Ge2P3SbZn2 (C2, #5), -3.6% uniaxial strain along [010] by HSE06 (remark: without LO-TO splitting) → highest phonon wavenumber at q = 0 (without LO–TO splitting) 385 cm⁻¹
Cd3HgSTe3 (P3m1, #156) by PBEsol → lowest Γ-point phonon frequency excluding acoustic modes (imaginary reported as negative) 19.85 cm⁻¹
barium magnesium antimonide (BaMg2Sb2) (C2/c, #15) by TPSSh → theoretical band-gap energy 1.6 eV
MgCdCu2O4 (R3m) by SevenNet-l3i5 (machine-learned potential) → volume per atom 13 A^3/atom
titanium tungsten oxide (Ti6WO12) (R-3, #148) by r2SCAN (remark: doubtful: two programs disagree under PBEsol) → total magnetic moment per atom 0.3 μ_B/atom
fluorite-type PtSn2, +2% biaxial strain in the (111) plane, other dimensions held by PBEsol (remark: without LO-TO splitting) → highest phonon wavenumber at q = 0 (without LO–TO splitting) 134 cm⁻¹
Ga2AlN2P (Imm2), +1.5% biaxial strain in the (100) plane by B1WC → theoretical minimum vertical band gap 0.952 eV
strontium titanate (SrTiO3) (Pnma, #62), on the lattice of CaTiO3 by HSE06 → theoretical band-gap energy 3.6 eV; vs measured: unstrained SrTiO3 (perovskite): band gap 3.2 eV (indirect, approximate)
ClNaPbSe (R3m, #160) by MS2 → volume per atom 27 A^3/atom
cesium sodium indium chloride (CsNa2InCl6) (R3, #146) by r2SCAN+rVV10+SOC → formation enthalpy -1.9 eV per atom
gallium aluminum phosphide (Ga2AlP3) (I-4m2, #119) by PET-OMat-S (machine-learned potential) → average lattice thermal conductivity at 300 K 41.14 W/m-K, κ_lat ⊥ c at 300 K 44.89 W/m-K, average κL at 300 K (isotopically pure) 42.30 W/m-K
gallium antimonide-I by TPSSh → theoretical minimum vertical band gap 0.689 eV; vs measured: band gap 0.73 eV (zincblende, 300 K)
Ga2BAs3 (I-4m2), +1.5% biaxial strain in the (001) plane by HSE12 → theoretical band-gap energy 1.5 eV
β-beryllium oxide, +2% uniaxial strain along [110] by Tersoff (force field) → lowest Γ-point phonon frequency excluding acoustic modes (imaginary reported as negative) 212.2 cm⁻¹
CaSnO3 (Cmcm) by PET-OMat-S+D3(BJ) (machine-learned potential) → volume per atom 12 A^3/atom; vs measured: CaSnO3 (Pm-3m): volume 10.97 Å³/atom (diffraction)
scandium zirconium magnesium nitride (ScZr2MgN) (P4/mmm, #123) by r2SCAN (remark: without LO-TO splitting) → highest phonon wavenumber at q = 0 (without LO–TO splitting) 515 cm⁻¹
CdAg6Al intermetallic (P4/mmm, #123) by r2SCAN → DOS near EF (about ±0.2 eV) 0.264 states/eV per atom
vanadium phosphide (VP) (Cmcm, #63) by HSE06 (remark: without LO-TO splitting) → highest phonon wavenumber at q = 0 (without LO–TO splitting) 494 cm⁻¹
calcium gallium oxide (Ca2Ga2O5) (Fmmm, #69) by HSE06 → volume per atom 12 A^3/atom
hafnium zirconium tantalum nitride (Hf2ZrTaN4) (P3m1, #156) by MACE-MPA-0 (machine-learned potential) → volume per atom 12 A^3/atom
FeCo2Ga intermetallic (Fm-3m, #225), +2.4% biaxial strain in the (001) plane, other dimensions held by r2SCAN → total magnetic moment per atom 1.3 μ_B/atom; vs measured: unstrained FeCo2Ga (Fm-3m): saturation moment per atom 1.29 μB (at 4.2 or 5 K)
FGeLaN2 (Cmcm, #63), -1.6% uniaxial strain along [100] by PET-OMat-S (machine-learned potential) → lowest Γ-point phonon frequency excluding acoustic modes (imaginary reported as negative) 64.03 cm⁻¹
LaAuIn5 intermetallic (P4/mmm, #123) by vdW-DF3-opt1 → volume per atom 25 A^3/atom
indium gallium gold oxide (In2GaAuO6) (P-1, #2) by r2SCAN0+SOC → theoretical band-gap energy 4.3 eV
Au2CuS4Sb (I-42m, #121), on the lattice of Ag2CuSbS4 by r2SCAN (remark: without LO-TO splitting) → highest phonon wavenumber at q = 0 (without LO–TO splitting) 277 cm⁻¹
magnesium lead selenide (Mg2PbSe4) (I-42m, #121) by LDA → theoretical minimum vertical band gap 0.280 eV
CdInAlSe4 (I-4) by BLYP (remark: doubtful) → harmonic mean of the directional hole effective masses 1.404 m0
wurtzite HgS (P63mc) by LDA (remark: doubtful: it includes the strain energy of another functional's geometry) → formation enthalpy -0.3 eV per atom; vs measured: HgS (phase not stated): formation enthalpy -58.2 kJ/mol (298 K)
LaRh2Si2N (I4/mmm), +4.5% biaxial strain in the (100) plane, other dimensions held by HISS → DOS near EF (about ±0.2 eV) 0.271 states/eV per atom, total energy per atom referenced to zero strain 79.71 meV atom⁻¹, mean in-plane normal stress in the tension-positive convention 16.47 GPa
epsilon-iron by EAM (force field) → highest Γ-point phonon frequency of the simulation cell 250.6 cm⁻¹
yttrium molybdenum oxide (Y6MoO12) (R-3, #148), +3% uniaxial strain along [11-20] by HSEsol → theoretical band-gap energy 3.6 eV
MgHg2ZnSe4 (R3m), on the lattice of MgHg2ZnS4 by PBEsol (remark: without LO-TO splitting) → highest phonon wavenumber at q = 0 (without LO–TO splitting) 354 cm⁻¹